Calculated properties

With HSE06, we obtain for the (001) surface plane of LiScF4 (lithium scandium fluoride) in I41/a, #88 (5.0 Å thick) a surface energy σ of 0.3 J/m2.
Calculations on GeSi5 in P2/c, #13 with GGA-PBEsol yield an atomic volume of 21 Å3/atom.
With GGA-PBEsol, we obtain for half-Heusler ErNiSb in F-43m a ΔHf of -0.9 eV per atom.
Calculations on a (100)-oriented intermetallic Sr2Ga3 surface in Fdd2, #43 (15.6 Å thick) with PET-OMat-S (machine-learned potential) yield a surface energy σ of 0.5 J/m2.
With CHGNet 0.3.0 (machine-learned potential), we obtain for Sr2CrN3 (strontium chromium nitride) in P-1, #2 an atomic volume of 16 Å3/atom. Measurements on it find a volume of 15.60 Å³/atom (173 K, diffraction).
With r²SCAN+D3(BJ)-ATM, we obtain for the (100) surface plane of AgCuS (silver copper sulfide) in Pnma, #62 (11.9 Å thick) an E_vac − E_CBM of 3.0 eV.
Calculations on a neutral O vacancy (next to 1 Hf and 2 Sn) in HfSn2GeO8 in P-4m2 (24-atom cell, from the pure elements) with r²SCAN yield a defect formation energy of 4.5 eV.
With HISS, we obtain for a (110)-oriented intermetallic Hf5Fe4Cu surface in P4/mmm, #123 (8.7 Å thick) a magnetic moment of 0.4 Bohr magnetons per atom.
Calculations on the (0001) surface plane of NiSnSb (nickel tin antimonide) in R-3m, #166 (7.0 Å thick) with GGA-PBEsol yield a surface energy σ of 0.5 J/m2.
Calculations on bismuth at the tellurium position (Bi_Te) in ordered ZnS0.75Te0.25 in Amm2, #38 (1 out of 4) with r²SCAN+D3(BJ) yield a total spin magnetic moment of the cell of 0.930 μ_B and a max. atomic spin moment ms of 0.197 μ_B.
Calculations on a neutral vacant gallium site (Va_Ga) (site 3 of 5) in Ca2Ga7Ge (calcium gallium germanide) in P-4m2, #115 (30 atoms/cell) with r²SCAN yield a DOS within ~0.4 eV of EF of 0.275 states/eV per atom.
With PET-OMat-S (machine-learned potential), we obtain for a (100)-oriented CrCuO3SSr2 surface in P4/nmm, #129 (9.7 Å thick) a surface energy σ of 0.8 J/m2.
Calculations on a (11-20)-oriented intermetallic SrZn2 surface in P63/mmc, #194 (8.7 Å thick) with r²SCAN+D3(BJ) yield a DOS within ~0.2 eV of EF of 0.574 states/eV per atom.
Calculations on intermetallic AuAg4Al in Cmmm, #65 with LDA yield a DOS within ~0.2 eV of EF of 0.277 states/eV per atom.
With HSE06, we obtain for Ag3Zn2F8 in C2/m a calculated band gap of 0.0 eV.
Calculations on AgBC4N4 in P-43m, #215 with LDA (remark: doubtful) yield a directional harmonic mean hole mass ⟨1/mh*⟩⁻¹ of 3.304 m₀.